At the SevenNet-l3i5 (machine-learned potential) level, Ba2Ag2CoO2Se2 [I4/mmm] shows a cell volume per atom of 20.6 A^3/atom. Experiment gives it a volume of 19.85 Å³/atom (298 K, diffraction).
At the HLE16 level, CuAsO2 [C2] shows a CBM effective mass of 1.68 m_e.
At the PET-OMAD-S (machine-learned potential) level, In2AlPSb2 [Pm] shows a transverse sound velocity vt of the polycrystalline aggregate of 2.090 km s⁻¹ and a θD^el of 225.9 K.
At the PBEsol+DMFT level, substitutional platinum on the molybdenum site in wolframite-type NiMoO4 (1 of 4 replaced) shows a largest paramagnetic-state d-shell local moment at long times of 1.512 μB and a largest instantaneous d-electron local moment of 1.699 μB.
According to r2SCAN meta-GGA, substitutional lead on the niobium site in TaNbW2 [F-43m] (1 of 8 replaced) (remark: doubtful) has a ΔE_sub of 2.55 eV.
According to r2SCAN+rVV10, substitutional nickel on the iridium site (site 2 of 2) in SrIr2P2 [P3_2] (1 of 18 replaced) has a ΔE_sub of 0.68 eV.
According to GFN1-xTB (tight binding), In3As2P [Cmc2_1] has an isotropic aggregate VP of 3.909 km s⁻¹, a transverse sound velocity vt of the polycrystalline aggregate of 1.806 km s⁻¹ and a θD^el of 200.6 K.
At the r2SCAN meta-GGA level, substitutional gallium on the germanium site in Zn2GeO4 [I4_1/amd] (1 of 4 replaced) shows a net μ_spin per cell of 1 μB and a max. atomic spin moment ms of 0.105 μB.
According to r2SCAN meta-GGA, NbSi3C4 [Pm] has a unit-cell edge length a of 5.520 Å, a b-axis lattice constant of 3.124 Å and a unit-cell edge length c of 10.49 Å.
According to r2SCAN meta-GGA, substitutional molybdenum on the tungsten site in Cr2Hf2WC5 [R-3m] (1 of 4 replaced) has a unit-cell edge length a of 3.147 Å, a unit-cell edge length c of 37.33 Å, an average nearest-neighbor distance at the 6-coordinate dopant site of 2.189 Å and a relative change in volume per atom of -0.026 %.
At the r2SCAN meta-GGA level, magnesium at a substitutional site in Ta [Im-3m] (1 of 32 replaced) shows a unit-cell edge length a of 3.310 Å, an average nearest-neighbor distance at the 8-coordinate dopant site of 2.900 Å and a relative change in volume per atom of 0.099 %.
At the BEEF-vdW level, MoRh2Cu(100) [I4/mmm] (5.8 Å thick film) (remark: doubtful: it includes the strain energy of another functional's geometry) shows an E_surf of 2.43 J/m2.
At the DFT (PBEsol) level, substitutional rhodium on the nickel site in trirutile-type NiTa2O6 (1 of 4 replaced) shows a net μ_spin per cell of 5.01 μB and a max. atomic spin moment ms of 1.443 μB.
According to SCAN+rVV10, substitutional niobium on the vanadium site in Mg2VO4 [Fd-3m] (1 of 4 replaced) has a DOS near EF (about ±0.4 eV) of 0.215 states/eV per atom, a spin polarization around the Fermi energy of 99.99 %, a net μ_spin per cell of 4 μB and a max. atomic spin moment ms of 1.286 μB.
According to rVV10, Te5S [P1] has a calculated E_gap of 0.20 eV.
According to SevenNet-0 (machine-learned potential), Sc3TeSe [P2_1/m] has a bulk modulus B0 of 71 GPa.
According to HSE06 hybrid DFT, substitutional arsenic on the selenium site (4-fold site) in LaSe2 [C2/m] (1 of 20 replaced) has a calculated ε(lowest unoccupied) − ε(highest occupied) of 0.786 eV, a net μ_spin per cell of 1 μB and a max. atomic spin moment ms of 0.341 μB.
At the PET-OMat-S (machine-learned potential) level, Co2Ga3Sn [Fmm2] shows a θD^el of 330.9 K.
At the r2SCAN meta-GGA level, substitutional lead on the hafnium site (next to 2 C and 4 N) in Hf3CN2 [P4/mmm] (1 of 24 replaced) shows a DOS near EF (about ±0.4 eV) of 0.238 states/eV per atom.
At the r2SCAN meta-GGA level, BeHg2S3 [Cmc2_1] shows a CBM effective mass of 0.16 m_e.
At the vdW-DF2 level, the (101) surface of LaTaO4 [I41/a] (9.7 Å film) shows an electron affinity χ of 2.02 eV.
At the PBEsol+D3(BJ) level, In2AlGa2P4As [Cm] shows a CBM effective mass of 0.09 m_e.
At the DFT (PBEsol) level, substitutional calcium on the magnesium site in MgZrRhZn [F-43m] (1 of 8 replaced) shows a ΔE_sub of 0.81 eV.
At the DFT (PBEsol) level, substitutional germanium on the iron site in B2 CoFe [Pm-3m] (1 of 16 replaced) shows a ΔE_sub of -0.60 eV.
At the optPBE-vdW level, MgCu3Zn2(10-10) [P6_3/mmc] (3.6 Å thick film) (remark: doubtful) shows an E_vac − EF of 4.22 eV.
At the r2SCAN meta-GGA level, substitutional lead on the tantalum site in M-type GdTaO4 (1 of 4 replaced) shows a ΔE_sub of 9.93 eV.
According to DFT-LDA, substitutional selenium on the chlorine site (next to 6 Cs) in Cs3Ag2Cl3Br2 [Fmmm] (1 of 9 replaced) (remark: doubtful) has a net μ_spin per cell of 0.000 μB and a max. atomic spin moment ms of 0.000 μB.
According to DFT (PBEsol), La2Co4Ge3P [P4mm] has a DOS near EF (about ±0.4 eV) of 0.783 states/eV per atom, a spin polarization around the Fermi energy of 8.39 % and a max. atomic spin moment ms of 0.570 μB.
At the r2SCAN meta-GGA level, substitutional tin on the niobium site (site 1 of 4) in TaNbN2 [P3m1] (8.33% Sn substitution) shows a unit-cell edge length a of 2.966 Å, a unit-cell edge length c of 22.56 Å, an average nearest-neighbor distance at the 6-coordinate dopant site of 2.365 Å and a relative change in volume per atom of 1.092 %.
According to r2SCAN meta-GGA, substitutional antimony on the selenium site (site 1 of 4) in Zn3SSe2 [Cm] (1 of 12 replaced) has a unit-cell edge length a of 14.74 Å, a b-axis lattice constant of 3.937 Å, a unit-cell edge length c of 9.445 Å, an average nearest-neighbor distance at the 4-coordinate dopant site of 2.553 Å and a relative change in volume per atom of 1.277 %.
According to GAM, Sc2FeZnB [C2/m] has a DOS near EF (about ±0.4 eV) of 0.863 states/eV per atom, a spin polarization around the Fermi energy of -34.92 % and a max. atomic spin moment ms of 1.769 μB.
At the r2SCAN meta-GGA level, Cd2HgSSe2(100) [Cmc2_1] (12.8 Å thick film) shows a calculated minimum direct band gap of 1.370 eV.